{"formula": "Cs2PdBi2", "sg": "Cmcm", "xc": "HSE06", "calculated band gap [eV]": 1.02}
{"formula": "strontium oxide", "sg": "P3m1", "experimental value": "SrO (Fm-3m): band gap = 5.8 eV", "xc": "HSE06", "calculated band gap [eV]": 0.29}
{"formula": "PbPtF6", "sg": "R-3", "xc": "DD-r²SCANH with spin-orbit coupling", "calculated band gap [eV]": 5.47}
{"formula": "Ba2SrWO6", "sg": "Fm-3m", "xc": "DD-r²SCANH with spin-orbit coupling", "calculated band gap [eV]": 5.21}
{"formula": "Eu3SnO", "sg": "Pm-3m", "xc": "r²SCAN+rVV10", "calculated band gap [eV]": 0.00}
{"formula": "NaLiCuSb", "sg": "F-43m", "xc": "HSE06", "calculated band gap [eV]": 1.09}
{"formula": "ZnF2", "sg": "P42/nmc", "experimental value": "ZnF2 (P42/mnm): band gap = 7.0 eV", "xc": "HSE06", "calculated band gap [eV]": 6.20}
{"formula": "RbBrCl2", "sg": "R-3m", "xc": "HSE06", "calculated band gap [eV]": 3.55}
{"formula": "Hf2V3Ru", "sg": "P63/mmc", "xc": "r2SCAN", "calculated band gap [eV]": 0.00}
{"formula": "LiMgFeF6", "sg": "P42nm", "xc": "r²SCAN+U", "calculated band gap [eV]": 3.93}
{"formula": "TiRhAl", "sg": "Pnma", "xc": "r2SCAN", "calculated band gap [eV]": 0.00}
{"formula": "silver carbonate", "sg": "C2/m", "experimental value": "Ag2CO3 (P21/m): optical gap = 2.36 eV (from a Tauc plot for an indirect gap, at an unstated temperature, by diffuse reflectance, on a powder)", "xc": "HSE06", "calculated band gap [eV]": 1.84}
{"formula": "MgNiAl2", "sg": "Cmcm", "xc": "r2SCAN", "calculated band gap [eV]": 0.00}
{"formula": "CaAu2Be2", "sg": "I4/mmm", "xc": "r2SCAN", "calculated band gap [eV]": 0.00}
{"formula": "strontium hexafluorosilicate", "sg": "Fm-3m", "xc": "r²SCAN0", "calculated band gap [eV]": 10.63}
{"formula": "La2Rh5B4", "sg": "Fmmm", "xc": "PBE", "calculated band gap [eV]": 0.00}